Calculated properties

As measured, Cu2CdSiS4 (Pmn21) has an optical gap of 2.52 eV (at an unstated temperature, by diffuse reflectance spectroscopy). Within HSE06 hybrid DFT, Cu2CdSiS4 [I-42m] is found to have a calculated E_g (direct) of 2.37 eV.
1T-PtS2 was studied in rev-vdW-DF2, where its calculated E_g (direct) equals 0.67 eV.
Sr4Ta2O9 [P-3c1] was studied in HSE06 hybrid DFT, where its calculated E_g (direct) equals 5.79 eV.
CaMgGeO4 [Pnma] was studied in HSE06 hybrid DFT, where its calculated E_g (direct) equals 5.56 eV.
Within r2SCANh, Cu2HgSiSeS3 [Pmn21] is found to have a calculated E_g (direct) of 1.32 eV, a calculated fundamental gap including spin–orbit effects of 1.32 eV, a volumetric mass density of 5.52 g/cc and an energy above the convex hull of competing phases of 24 meV/atom.
Within HSE06 hybrid DFT, MnTaO4 [P2/c] is found to have a calculated E_g (direct) of 3.13 eV.
Within HSE06 hybrid DFT, cubic Cs2AgBiCl6 is found to have a calculated E_g (direct) of 3.84 eV.
Mg3HgSe4 [P-43m] was studied in HSE06 hybrid DFT, where its calculated E_g (direct) equals 2.33 eV and its calculated fundamental gap including spin–orbit effects equals 2.20 eV.